According to Hartree-Fock, C3Se8 (space group P-1) (at 0.5 gigapascals) has a calculated smallest direct gap of 7.813 eV.

At the PBE0 level, KAuSe2O8 (space group P-1) (on the lattice of KAuS2O8) shows an onset of strong absorption (10 per μm) of 5.075 eV, a reflectance at 589 nm of 10.28 %, a refractive index at 589 nm of 1.944, an extinction coefficient at 589 nm of 0.000, a refractive index at 193 nm of 2.035 and an extinction coefficient at 193 nm of 0.642.

According to r2SCAN+D3(BJ), ordered In0.4Al0.6P0.2As0.8 (space group Imm2) (+2% (001) biaxial strain) has a calculated band gap of 1.53 eV.

At the DFT (r2SCAN) level, Hf4SnC3 (space group P63/mmc) shows a density of states within about 0.4 eV of the Fermi level of 0.230 states/eV per atom.

According to DFT (r2SCAN), ordered HfTe0.25Se0.75 (space group Cc) (Cc chemical order, 50% hetero-pairs) has an energy of formation of -1.13 eV/atom.

According to HSE06+D3(BJ), C15H10O2 (space group P-1) (at 1 gigapascals) has a lowest optical phonon at the zone centre (negative if imaginary) of 39.97 cm⁻¹.

According to DFT (r2SCAN), Mn2Co3Ge (space group P63/mmc) has a net moment of 2.05 μB/atom.

At the rSCAN level, Heusler LuNi2Sn (space group Fm-3m) shows a density of states within about 0.2 eV of the Fermi level of 0.609 states/eV per atom and a mean Fermi velocity of 4.091 10⁵ m/s.

At the DFT (r2SCAN) level, Ba2In7Sn (space group P-4m2) (at 0.5 gigapascals) shows a change in volume of -1.204 %.

According to PET-OMAD-S (machine-learned potential), RbLaS2 (space group R-3m) has a shear modulus (Hill average) of 18.01 GPa, a Young's modulus (Hill average) of 45.64 GPa, an elastic constant C11 of 62.92 GPa, an elastic constant C12 of 25.86 GPa, an elastic constant C13 of 15.93 GPa and an elastic constant C33 of 55.26 GPa.

At the DFT (r2SCAN) level, ordered Cd0.75Mg0.25S0.25Se0.75 (space group P3m1) shows a bulk modulus of 53 GPa.

At the OFR2 level, CoNi2InSb (space group P-6m2) (-1.5% uniaxial strain along [1-100]) shows a density of states within about 0.2 eV of the Fermi level of 0.886 states/eV per atom.

According to MACE-MPA-0 (machine-learned potential), ordered Mo0.25W0.75Te2 (space group Cm) (remark: doubtful: it includes the strain energy of another functional's geometry) has an energy relative to the Pm order of -0.088 meV/atom.

At the PET-OMat-S (machine-learned potential) level, Sc2Cu11AuIn2 (space group I4/mmm) shows a bulk modulus of 109 GPa.

According to optB88-vdW, ordered InP0.5Sb0.5 (space group P-4m2) (at 6 gigapascals) has a density of states within about 0.2 eV of the Fermi level of 0.377 states/eV per atom and a mean Fermi velocity of 9.996 10⁵ m/s.

At the SCAN+rVV10 level, Ca2CrP3 (space group P-1) shows a density of states within about 0.4 eV of the Fermi level of 0.384 states/eV per atom.

According to r2SCAN+D3(BJ), C4H5N3O5 (space group P-1) has a lowest optical phonon at the zone centre (negative if imaginary) of 68.38 cm⁻¹.

At the HSE06+D3(BJ) level, C13H10N4O5 (space group C2) (at 1 gigapascals) shows a calculated smallest direct gap of 2.854 eV.

According to DFT (LDA), Mo2CrRhN (space group P4/mmm) has a density of states within about 0.2 eV of the Fermi level of 1.022 states/eV per atom, a spin polarisation near the Fermi level of -2.58 % and a largest spin moment on one atom of 0.575 μB.

According to DFT (r2SCAN), NbSi7C8 (space group P3m1) has an energy of formation of -0.25 eV/atom.

At the DFT-PBEsol level, InTaNi2 (space group P4/mmm) (remark: without LO-TO splitting) shows a top optical phonon of 212 cm-1.

According to DFT-PBEsol, Ir2PtPd (space group P4/mmm) has an elastic constant C13 of 250.9 GPa, an elastic constant C33 of 432.5 GPa, an elastic constant C44 of 180.7 GPa, a Poisson's ratio (Hill average) of 0.306, a longitudinal speed of sound in a polycrystal of 5.024 km/s and a transverse speed of sound in a polycrystal of 2.657 km/s.

At the PET-OMat-S (machine-learned potential) level, Sc4CoAg2Ga (space group R-3m) shows a shear modulus (Hill average) of 31.06 GPa, a Young's modulus (Hill average) of 83.22 GPa, an elastic constant C11 of 130.5 GPa, an elastic constant C12 of 72.36 GPa, an elastic constant C13 of 56.49 GPa and an elastic constant C33 of 146.3 GPa.

At the SevenNet-l3i5 (machine-learned potential) level, Th4N2Bi2SO (space group C222) (+1.5% (100) biaxial strain) shows a volume of 23.7 Å³/atom.

According to PET-OMAD-S+D3(BJ) (machine-learned potential), K2NiF4-type Ca2GeO4 (uniaxially strained by +1.5% along [110], zero transverse strain) has an energy relative to the unstrained cell of 2.013 meV/atom and a uniaxial stress, positive in tension of 3.724 GPa.

According to hybrid DFT (HSE06), tetragonal Zn2TiO4 (-1.5% (001) biaxial strain) has a volume of 10.7 Å³/atom. In experiments on unstrained Zn2TiO4 (P4322), the volume is 10.81 Å³/atom (diffraction).

At the rev-vdW-DF2 level, LuInAl2O6 (space group P4/mmm) (lattice parameters set to LuBiAl2O6 values) shows a density of states within about 0.2 eV of the Fermi level of 0.127 states/eV per atom.

At the DFT (r2SCAN) level, W5Mo (space group C2/m) ((100)-plane biaxial strain: +3.6%, cell clamped out of plane) shows a mean distance to the nearest neighbour of 2.811 Å, a shortest distance from Mo to its first shell of neighbours of 2.811 Å and a longest distance from Mo to its first shell of neighbours of 2.813 Å.

At the M08-SO level, CaSiCl6 (space group R-3) shows a calculated smallest direct gap of 7.856 eV.

At the MACE-MPA-0 (machine-learned potential) level, ordered Rb2Te0.5S0.5Se2 (space group Cm) shows a volume of 37.0 Å³/atom.

According to DFT-PBEsol, YRu3AlSn (space group P63/mmc) has a volume of 17.9 Å³/atom.

At the DFT (r2SCAN) level, PdPtNi4B2 (space group Amm2) (+0.8% (001) biaxial strain) shows a density of states within about 0.2 eV of the Fermi level of 0.629 states/eV per atom, an energy relative to the unstrained cell of 1.176 meV/atom and a mean in-plane stress, positive in tension of 2.255 GPa.